First-principles data

NaCrN2 (space group #166); DFT (r2SCAN); V/N 10 Å3/atom
La2MgZrO6 (space group #148); DFT (r2SCAN); V/N 13 Å3/atom
CaFe2F6 (space group #162); DFT (r2SCAN); V/N 13 Å3/atom
O2H5Br (space group #6); optB86b-vdW; V/N 12 Å3/atom
caesium hexafluorobismuthate (CsBiF6) (space group #225); DFT (PBE); V/N 32 Å3/atom; vs experiment: CsBiF6 (R-3): volume = 18.78 Å³/atom (diffraction)
La2CoO2S2 (space group P42/nmc); DFT (r2SCAN); V/N 19 Å3/atom
Cr4B6O15 (space group P21); r2SCAN+U; V/N 11 Å3/atom
BaAl2Te4 (space group #97); DFT (r2SCAN); V/N 36 Å3/atom; vs experiment: BaAl2Te4 (P4/nbm): volume = 34.77 Å³/atom (diffraction)
MgHf2CN2 (space group #164); hybrid DFT (HSE06); V/N 12 Å3/atom
NiFeO(PO4) (space group #62); DFT (r2SCAN); V/N 11 Å3/atom; vs experiment: volume = 10.75 Å³/atom (diffraction)
Na2LiRu2P2 (space group #139); DFT (r2SCAN); V/N 19 Å3/atom
ScPt4Cd (space group #216); DFT (r2SCAN); V/N 17 Å3/atom